| formula | symmetry | functional | remark | result | experiment |
|---|---|---|---|---|---|
| lithium sulphide (Li₂S) | P4/nmm | r²SCAN | - | calculated band gap 4.1 eV | - |
| AcTcSi | P4/nmm | r²SCAN | - | density 8.24 g/cm³; energy above competing phases -4 meV/atom; cohesive energy 5.36 eV/atom; states at Fermi level 0.69 per eV per atom | - |
| LiCuZrS₃ | Cmcm | r2SCAN+rVV10 | - | net magnetic moment 0.0 μB per atom | - |
| Hf₅Si₃ | P6₃/mcm | r²SCAN | - | calculated band gap 0.0 eV | - |
| Na3Ba5Pt | I4mm | PBEsol | - | logarithmic mean energy of the phonons that couple 5.5 meV; product of λ and the phonons' mean square energy 9 meV² | - |
| CsZnSb₂ | P2₁/c | r²SCAN | - | energy above competing phases 31 meV/atom; cohesive energy 2.18 eV/atom | - |
| Pt2CuGa | P4/mmm | PBEsol | - | logarithmic mean energy of the phonons that couple 11.7 meV; product of λ and the phonons' mean square energy 34 meV² | - |
| BaBiH | I4/mmm | r2SCAN+rVV10 | - | formation energy -0.7 eV per atom | - |
| KNO | P21/c | r²SCAN | - | density 2.45 g/cm³; energy above competing phases 14 meV/atom; cohesive energy 3.68 eV/atom | - |
| Cs₂Pb₃ | R3̄ | r2SCAN+rVV10 | - | volume 48 Å³ per atom | - |
| LaThTaO₆ | P6̄2c | r²SCAN | without LO-TO splitting | highest zone-center phonon frequency 766 cm⁻¹ | - |
| bismuth tribromide (BiBr₃) | C2/m | HSE06 | - | calculated band gap 3.5 eV | - |
| Na₂Li₂Cu₄S₅ | I4̄m2 | r²SCAN | - | least plasma energy over polarisations 0.77 eV; share of sunlight that a flat surface absorbs 68 %; ratio of the second-greatest to the greatest of the three principal plasma energies 1 | - |
| LaMg₂Si₂ | P4/mmm | r²SCAN | - | resistivity at 300 K of a square wire 8 nm wide in r2SCAN 42.5 μΩ cm | - |
| CsKSnF₄ | Pnma | r2SCAN+rVV10 | - | formation energy -2.8 eV per atom | - |
| Ti2TcIr | Fm-3m | PBEsol | - | formation energy -0.8 eV per atom | - |
| Th₆Pd₅Au₃ | R3 | r²SCAN | - | spin polarisation of the current, negative for the minority spin 0.0 %; lowest plasma frequency of any direction 1.79 eV; highest plasma frequency of any direction 2.19 eV; resistivity times mean free path 30.0 10⁻¹⁶ Ω m²; resistivity times mean free path, along the best axis 24.4 10⁻¹⁶ Ω m²; resistivity times mean free path, along the worst axis 33.8 10⁻¹⁶ Ω m² | - |
| MgPtGa₂ | Fm3̄m | r2SCAN, for the best-conducting or the mean polarisation | - | energy of the lowest plasmon for the best-conducting or the mean polarisation 15.55 eV | - |
| RbHClF | Cm | r²SCAN | - | density 2.49 g/cm³ | - |
| RbAg7S4 | P4/n | r²SCAN | - | volume 21 Å³ per atom | volume = 21.46 Å³/atom (diffraction) |
| L21 YAg₂In | - | r²SCAN | - | volume 21 Å³ per atom | volume = 20.66 Å³/atom (diffraction) |
| NaBi₃S₂ | P3̄m1 | HSE06 with spin-orbit coupling | - | band gap by HSE06 with spin-orbit coupling 0.25 eV; topological band gap by HSE06 0.25 eV | - |
| TlSrPS4 | Pnma | r2SCAN+rVV10 | - | net magnetic moment 0.0 μB per atom | - |
| AgP₈I | Pm | r²SCAN | - | hole mass in the heaviest direction 4.43 mₑ; holes' distance to the next band at their edge 0.76 eV; electrons' least distance to the next band, among the states near their edge 0.31 eV; holes' least distance to the next band, among the states near their edge 0.63 eV; distance from the electrons' edge to the other spin's 0.00 eV; distance from the holes' edge to the other spin's 0.00 eV | - |
| K₄MgI₆ | Im3̄m | r2SCAN+rVV10 | - | largest Brillouin figure n⁷p²/ρv 299.3 10⁻⁹ m² s/kg; change of the mean refractive index with pressure 50.16 10⁻³ per GPa; largest stress-optic coefficient 6.66 per TPa; largest acousto-optic figure of merit for longitudinal sound 31.5 10⁻¹⁵ s³/kg | - |
| ThCuSi | P63/mmc | r2SCAN+rVV10 | - | share of sunlight that a flat surface absorbs 49 %; plasmonic quality −ε1/ε2 at 633 nm 0.00; reflectance at 633 nm 53 %; transmittance of daylight through a film 10 nm thick 26 %; contrast of the reflectance between polarisations at 633 nm 6 points; ratio of the second-greatest to the greatest of the three principal plasma energies 1 | - |
| SbSeCl | Pnma | r2SCAN+rVV10 | - | calculated least direct gap 1.78 eV | - |
| BaAgSeF | P4/nmm | r2SCAN+rVV10 | - | volume 22 Å³ per atom | - |
| Cs₂AuSn₂ | Cmcm | r²SCAN | - | formation energy -0.2 eV per atom | - |
| Si₂AsH | Pnma | r2SCAN+D4 | - | net magnetic moment 0.0 μB per atom | - |
| WO(P₂O₇) | C2/m | r2SCAN+rVV10 with independent particles and HSE06's gap, where absorption reaches 1 per μm | 0.48 eV above the gap | photon energy at which absorption reaches 1 per μm 4.10 eV | - |
| LiSr₂IrH₆ | Fm3̄m | r²SCAN | - | net magnetic moment 0.0 μB per atom | - |